Computed values

Formula & Space group & System & observed & Theory & Result \\
\hline
MgGaAlSe3Te & P1 & - & - & HSE06 & calculated smallest direct gap 2.997 eV; Voigt–Reuss–Hill shear modulus 19.23 GPa; modulus of elasticity (Hill average) 48.89 GPa; Poisson's ratio (Voigt–Reuss–Hill average) 0.271; longitudinal sound velocity vl (polycrystalline) 3.812 km s⁻¹; vt (polycrystal) 2.136 km s⁻¹ \\
trigonal LiRhSe2 & P-3m1 & at a pressure of 16 GPa & - & PBE0 & calculated smallest direct gap 2.077 eV \\
orthorhombic NaHCl2 & Pnnm & +4.5% strain applied along the [010] axis & - & r2SCAN & calculated smallest direct gap 6.354 eV \\
rhombohedral zinc aluminum selenide (ZnAl2Se4) & R-3m & +1% equibiaxial strain in (0001) & unstrained ZnAl2Se4 (I-4): band gap 3.52 eV (13 K, optical energy gap) & HSE06+D3 & calculated smallest direct gap 2.077 eV; hole effective mass (harmonic mean over directions) 0.677 m_0; strain energy per atom 1.789 meV per atom; average in-plane normal stress (+ tensile, − compressive) 1.264 GPa \\
trigonal Cd5HgSe3Te3 & P3m1 & - & - & MN12-SX & calculated smallest direct gap 0.621 eV \\
rutile tin(IV) oxide & P4_2/mnm & - & band gap 3.5 eV (rutile) & GW (G0W0@PBEsol) & calculated smallest direct gap 2.427 eV \\
orthorhombic La4NiO8 & Cmmm & - & - & evGW0@r²SCAN & calculated smallest direct gap 2.771 eV \\
orthorhombic Th4N2Bi2SO & C222 & - & - & HSE06 & calculated smallest direct gap 0.668 eV; median energy of optical transitions 3.437 eV \\
monoclinic XeC2O4F2 & C2/m & -3% equibiaxial strain in (100) & - & HSE12 & calculated smallest direct gap 5.361 eV \\
tetragonal Ge2SiN4 & I-42d & uniaxial strain ∥ [001]: +2%, transverse dimensions constant & - & evGW0@PBEsol & calculated smallest direct gap 4.426 eV; median energy of optical transitions 10.69 eV \\
SnMg3O4 & R-3m & - & - & HSE06 & calculated smallest direct gap 1.491 eV \\
rhombohedral Mg2Cd5Te7 & R3m & - & - & HSE06 & calculated smallest direct gap 1.861 eV \\